L10 PtZn
functional: MS2
volume: 13.9 Å³ per atom
observed: volume 14.40 Å³/atom (diffraction)

α-Sn [Fd3̄m]
functional: r2SCAN
volume: 35.4 Å³ per atom
observed: volume 34.19 Å³/atom (diffraction)

InAl5 [P2/m]
functional: PBE+D3
volume: 17.9 Å³ per atom

EuH₂ [Pnma], under biaxial strain of +0.75% in the (001) plane
functional: PBEsol
volume: 12.5 Å³ per atom
observed: unstrained EuH2 (Pnma): volume 14.20 Å³/atom (diffraction)

HfW₃Ge₂Si₆ [Cm]
functional: PET-MAD-S 1.6 (machine-learned potential)
volume: 14.3 Å³ per atom

WPI [P6̄m2]
functional: rev-vdW-DF2
volume: 20.4 Å³ per atom

In6TeSSe4 [Cm], -1.2% biaxial strain in the (001) plane
functional: SevenNet-l3i5+D3(BJ) (machine-learned potential)
volume: 27.1 Å³ per atom

Si₇C₃Ge₄ [R3m], under biaxial strain of -2% in the (0001) plane
functional: PET-OMat-S (machine-learned potential)
volume: 15.9 Å³ per atom

AlGa4As5 [I-4]
functional: revTPSS
volume: 22.9 Å³ per atom

AuCuSn₂ [P3̄m1]
functional: PET-MAD-S 1.6 (machine-learned potential)
volume: 20.7 Å³ per atom

LiInCl2 [R-3m], at 9 GPa
functional: r2SCAN
volume: 18.4 Å³ per atom

CuAlTe2 [P3m1], -3% biaxial strain in the (0001) plane
functional: LAK
volume: 27.7 Å³ per atom

Ag₃AuCu₂Sn₂ [Amm2], under biaxial strain of -2.25% in the (001) plane
functional: PBE
volume: 18.0 Å³ per atom

W₂MoS₄Se₂ [P3m1]
functional: GFN1-xTB (tight binding)
volume: 17.7 Å³ per atom

ordered Mg₀.₅Zn₁.₅SnSe₃ [P31m]
functional: LDA
volume: 25.9 Å³ per atom

ordered In₀.₅Ga₀.₅Se₀.₂₅Te₀.₇₅ [Fmm2], under 4.5 GPa pressure
functional: PBE
volume: 26.2 Å³ per atom

NaCuB₂Te₄ [I422], under 8 GPa pressure
functional: PBEsol
volume: 18.7 Å³ per atom

Sn3N4 [I-43d]
functional: MACE-MPA-0 (machine-learned potential)
volume: 15.5 Å³ per atom

Pb5CdTe6 [C2/m], +1% uniaxial strain along [100]
functional: GFN1-xTB (tight binding)
volume: 30.1 Å³ per atom

Ru3Ir [Imm2], +0.8% biaxial strain in the (100) plane
functional: PBE
volume: 14.1 Å³ per atom

cubic perovskite CaTiO₃
functional: SevenNet-0 (machine-learned potential)
volume: 11.8 Å³ per atom
observed: CaTiO3 (Pnma): volume 11.17 Å³/atom (298 K, diffraction)

CdGeBi2 [P-4m2]
functional: PET-MAD-S 1.6 (machine-learned potential)
volume: 29.1 Å³ per atom

TaCu [P-6m2]
functional: PBEsol
volume: 15.1 Å³ per atom

Pb₃ZrTi₂O₉ [Pmm2], under biaxial strain of +0.5% in the (001) plane
functional: PET-MAD-S 1.6 (machine-learned potential)
volume: 13.5 Å³ per atom